{"compound": "V3B4", "space_group": "Immm", "method": "r²SCAN", "calculated energy gap [eV]": 0.0}
{"compound": "Sr4Al6O12Te", "space_group": "I-43m", "method": "HSE", "calculated energy gap [eV]": 3.8}
{"compound": "BaCaPb", "space_group": "Pnma", "method": "HSE06 with spin-orbit coupling", "calculated energy gap [eV]": 0.3}
{"compound": "nickel metaborate", "space_group": "C2/c", "method": "r²SCAN", "calculated energy gap [eV]": 2.9}
{"compound": "scheelite-type barium tungstate", "method": "HSE", "calculated energy gap [eV]": 6.3}
{"compound": "Tl7Bi", "space_group": "I4/mmm", "method": "r²SCAN", "calculated energy gap [eV]": 0.0}
{"compound": "ferrous oxide", "space_group": "C2/c", "method": "HSE", "calculated energy gap [eV]": 2.0}
{"compound": "Ti2PbC MAX phase", "method": "r²SCAN", "calculated energy gap [eV]": 0.0}
{"compound": "NaCaBe2(BO3)2F", "space_group": "Cc", "method": "HSE", "calculated energy gap [eV]": 7.0}
{"compound": "zinc antimonate", "space_group": "P42/mnm", "experimental value": "band gap 3.31 eV (single crystal, 295 K, UV-vis absorption edge)", "method": "HSE", "calculated energy gap [eV]": 2.8}
{"compound": "Al8SbAs7", "space_group": "F-43m", "method": "r²SCAN", "calculated energy gap [eV]": 1.4}
{"compound": "LiAlGeS4", "space_group": "I-4", "method": "r2SCAN+rVV10", "calculated energy gap [eV]": 3.0}
{"compound": "ZnInAlS4", "space_group": "I-4", "method": "HSE", "calculated energy gap [eV]": 3.3}
{"compound": "ZnBe3Te4", "space_group": "I-42m", "method": "G0W0 with spin-orbit coupling", "calculated energy gap [eV]": 2.9}
{"compound": "CaMnSe2", "space_group": "R-3m", "method": "HSE", "calculated energy gap [eV]": 2.8}
{"compound": "LiSrSb", "space_group": "Pnma", "method": "r²SCAN", "calculated energy gap [eV]": 1.1}
{"compound": "SnGe2O6", "space_group": "C2/c", "method": "HSE", "calculated energy gap [eV]": 4.2}
{"compound": "Zr4ZnO2", "space_group": "Cmcm", "method": "r²SCAN", "calculated energy gap [eV]": 0.0}
{"compound": "rocksalt gallium(III) nitride", "space_group": "Fm-3m", "experimental value": "GaN (hexagonal, P63mc): band gap 3.44 eV (298 K)", "method": "r²SCAN", "calculated energy gap [eV]": 1.2}
{"compound": "Ca7CuPt2O12", "space_group": "C2", "method": "HSE", "calculated energy gap [eV]": 3.2}
{"compound": "In4SeS5", "space_group": "Pmmn", "method": "r2SCANh", "calculated energy gap [eV]": 1.4}
{"compound": "elpasolite dipotassium sodium hexafluoroaluminate", "method": "r²SCAN", "calculated energy gap [eV]": 8.2}
{"compound": "monoclinic lanthanum borate", "method": "HSE", "calculated energy gap [eV]": 6.2}
{"compound": "K3Fe2Se4", "space_group": "Pnma", "method": "HSE", "calculated energy gap [eV]": 2.4}
{"compound": "GaAl3N4", "space_group": "Pm", "experimental value": "Al0.75Ga0.25N (alloy, wurtzite, P63mc): band gap 5.25 eV (film, 300 K, deep-UV photoluminescence)", "method": "HSE", "calculated energy gap [eV]": 4.9}
{"compound": "DyNiAl2", "space_group": "Cmcm", "method": "r²SCAN", "remark": "4f levels left out", "calculated energy gap [eV]": 0.0}
{"compound": "Sr2ZnN2", "space_group": "I4/mmm", "method": "HSE", "calculated energy gap [eV]": 1.7}
{"compound": "strontium orthoarsenate", "space_group": "R-3m", "method": "HSE", "calculated energy gap [eV]": 6.2}
{"compound": "MgBeTe2", "space_group": "I-42d", "method": "HSE", "calculated energy gap [eV]": 2.9}
{"compound": "Cu2CdSnTeSe3", "space_group": "Cm", "method": "HSEsol", "calculated energy gap [eV]": 0.6}
{"compound": "CsBrO4", "space_group": "I41/amd", "method": "HSE", "calculated energy gap [eV]": 5.6}
{"compound": "Rb2KMg3H9", "space_group": "R-3m", "method": "HSE", "calculated energy gap [eV]": 3.9}